First-principles data

With DFT-r2SCAN, we obtain for In2RhY in Cmcm (remark: without LO-TO splitting) an ω_max(Γ) of 179 cm^-1. Calculations on ordered PtS0.6SeTe0.4 in P3m1 (-1% biaxial strain in the (0001) plane) with HSE06+D3(BJ) (remark: doubtful: it relaxed to a cell whose proportions differ from the given one's by over 8%) yield a theoretical band-gap energy of 0.0 eV. Calculations on AlWO4 in C2/m with GAM yield a cell volume per atom of 10 Å³ per atom. As measured, AlWO4 (C2/m) has a volume of 9.78 Å³/atom (diffraction). Calculations on SrCaAu2Zn in Imm2 with AM05 (remark: without LO-TO splitting) yield an ω_max(Γ) of 180 cm^-1. Calculations on Ti2TaCN2 in Imm2 with PET-OMAD-S (machine-learned potential) (remark: without LO-TO splitting) yield an ω_max(Γ) of 710 cm^-1. Calculations on RuTi3CN3 in P4mm with DFT-r2SCAN yield a D(E) averaged from about 0.2 eV below to about 0.2 eV above EF of 0.355 states/eV per atom. Calculations on CsFrBr2Cl2 in P-1 with EV93 yield an effective mass of electrons of 1.59 m₀. With DFT-HSE06, we obtain for Be2Cd2SeS3 in Pm a theoretical band-gap energy of 3.0 eV. With rev-vdW-DF2, we obtain for ordered Ba0.25Sr0.5Ca0.25Te in P2/m (+0.5% biaxial strain in the (100) plane) a total energy per atom referenced to zero strain of 0.358 meV per atom and an average of the two in-plane principal stresses (tension taken as positive) of 0.304 GPa. Calculations on BaSrCrTaO6 in F-43m (at 2 GPa) with AM05 (remark: not the ground state) yield a magnetic moment of 0.3 μB/atom. With N12-SX, we obtain for Ca2TeF2 in I4/mmm a theoretical band-gap energy of 2.0 eV. Calculations on ordered Mg0.4Hg0.2Zn0.4Se in I-4m2 (at 1.5 GPa) with HISS+SOC yield a theoretical minimum direct band gap of 2.240 eV. With DFT-HSE06, we obtain for InPdZr in P6_3/mmc a softest optical mode frequency at q = 0 (negative if unstable) of 58.29 cm^-1. With BEEF-vdW, we obtain for SrZrAs2O8 in C2/m a cell volume per atom of 16 Å³ per atom. With DFT-HSE06, we obtain for ordered ZnS0.5Se0.5 in R3m (+2% biaxial strain in the (0001) plane) a theoretical minimum direct band gap of 2.579 eV. With DFT-HSE06, we obtain for Ga3Ta in Fmmm a theoretical band-gap energy of 0.0 eV. Calculations on TiMoWC3 in P-6 with rev-vdW-DF2 yield a cell volume per atom of 11 Å³ per atom. With PET-OMAD-S (machine-learned potential), we obtain for SnHgAg2S2Te2 in Fmm2 a B0 of 48 GPa. Calculations on GaAl5As5Sb in P3m1 with DFT-r2SCAN yield an effective mass of electrons of 0.11 m₀. With rVV10, we obtain for MoTi2S4Se2 in P-6m2 (on the lattice of W2MoS4Se2) an average distance from each atom to its closest neighbor of 2.471 Å and an average of the 6 shortest interatomic distances from the Ti site of 2.432 Å. With DFT-PBEsol, we obtain for Zn3SeTe2 in I-4m2 a hole eff. mass (directional harmonic avg.) of 0.189 m₀, a G_VRH of 25.15 GPa, a Young's modulus (Voigt–Reuss–Hill average) of 65.41 GPa, a C11 of 95.13 GPa and a C12 of 26.18 GPa. With r2SCAN+rVV10, we obtain for SnHgSe in Cmme (-2% biaxial strain in the (001) plane) a cell volume per atom of 26 Å³ per atom. With SCAN, we obtain for In2B3N5 in I-4m2 (at 2 GPa) a theoretical minimum direct band gap of 0.891 eV. With PET-MAD-S 1.6 (machine-learned potential), we obtain for ordered Cd0.25Zn0.75Se0.75Te0.25 in R3m (on the lattice of MgZn3Se3Te) a softest optical mode frequency at q = 0 (negative if unstable) of 31.18 cm^-1. With DFT-PBEsol, we obtain for ordered CdS0.25Se0.5Te0.25 in P2/m an E_f of -0.4 eV/atom. Calculations on ordered Sn0.5Ge0.5O in P4/nmm (-1% uniaxial strain along [100]) with rev-vdW-DF2 yield a theoretical minimum direct band gap of 1.942 eV. With DFT-HSE06, we obtain for GaCd2AgTe4 in I-42m (-0.5% biaxial strain in the (001) plane) a theoretical minimum direct band gap of 1.363 eV, a total energy per atom referenced to zero strain of 0.231 meV per atom and an average of the two in-plane principal stresses (tension taken as positive) of -0.226 GPa. With WC, we obtain for KHF2 in R-3m an E_f of -2.3 eV/atom. In experiments on KHF2 (I4/mcm), the formation enthalpy is -927.7 kJ/mol (298.15 K). Calculations on Al4P2AsSb in P-4m2 with PET-OMat-S (machine-learned potential) yield a cell volume per atom of 24 Å³ per atom. With DFT-PBEsol, we obtain for BiLaO2S in I4mm an E_f of -2.1 eV/atom. Calculations on ordered GaSbSe0.5S0.5Te2 in P2/m with r2SCAN+D4 (remark: doubtful: it includes the strain energy of another functional's geometry) yield an E_f of -0.2 eV/atom. With DFT-HSE06, we obtain for HfO2 in Pca21 a theoretical band-gap energy of 6.1 eV. Experimentally, HfO2 (phase not stated) has a band gap of 5.6 eV (approximate, gate dielectric).